First-principles data

* beta-BiI (C2/m), Pb substitutional on Bi (5-fold site), 1 of 12 replaced: HSE06 calculated widest gap in the density of states around E$_{F}$ 0.502 eV, calculated energy of the lowest unoccupied state relative to the highest occupied state 0.086 eV, net spin magnetisation per cell 1 μB, largest on-site spin moment 0.290 μB; vs experiment: BiI (C2/m): band gap = 0.12 eV (at 316 K, by angle-resolved photoemission, on a single crystal)
* W3MoSe7Te (P3m1), neutral Te interstitial, 36-atom cell: PBE0@PBE (remark: doubtful: the cells may differ in a second way, such as a distortion that only some of them made, so their differences needn't come from the stated change) calculated widest gap in the density of states around E$_{F}$ 1.506 eV, calculated energy of the lowest unoccupied state relative to the highest occupied state 1.506 eV